Simulation summary

AlH$_6$Mn in R$\bar{3}$, #148 was studied in GGA-PBEsol, where its volumetric mass density equals 2.623 g/cm3, its average nearest-neighbor distance equals 1.645 Å, its lattice parameter a equals 4.121 Å, its lattice constant c equals 11.36 Å and its ⟨d⟩ from the Mn site to its 6 NNs equals 1.630 Å.
Se$_4$Sr$_5$Te in Immm, #71 was studied in r2SCAN0, where its calculated VBM–CBM gap equals 3.71 eV.
Al$_3$Fe$_2$Pd in P$\bar{3}$m1, #164 was studied in MS-B86bl, where its average DOS within approximately ±0.4 eV of the Fermi level equals 0.425 states/eV per atom and its mixing energy relative to FeAl and PdAl in the Pm$\bar{3}$m structure equals -41.69 meV/atom.
Within HSE06, Sc2InGaN4 in Pm is found to have a calculated VBM–CBM gap of 2.76 eV.
CoPt3 in Pm-3m was studied in optB86b-vdW+SOC, where its calculated VBM–CBM gap equals 0.00 eV.
Au3Cu in Pm-3m (-1% biaxial strain in the (110) plane) was studied in PET-MAD-S 1.6 (machine-learned potential), where its lowest zone-center optical phonon frequency (negative if imaginary) equals 81.48 1/cm.
BaBi$_2$Mg$_2$O$_8$ in R$\bar{3}$, #148 was studied in GGA-PBEsol, where its B$_0$ equals 52 GPa.
Within LDA, Ca$_3$Se$_2$Te in P$\bar{3}$m1, #164 is found to have a B$_0$ of 53 GPa.
AgCaClS in R$\bar{3}$m, #166 (at the lattice parameters of CaAgSeCl) was studied in rVV10 (remark: without LO-TO splitting), where its top zone-centre optical mode equals 266 1/cm.
CsVN2 in Fd-3m was studied in OFR2, where its volume equals 17.9 A^3/atom.
Within HSE06, 4H-Ge (uniaxially strained by -1.6% along [11$\bar{2}$0]) is found to have a volume of 22.7 A^3/atom. In experiments on unstrained Ge (Fd-3m), the volume is 22.63 Å³/atom (diffraction).
In3Al3As2Sb4 in P3m1 was studied in TPSSh, where its calculated lowest direct bandgap equals 0.180 eV.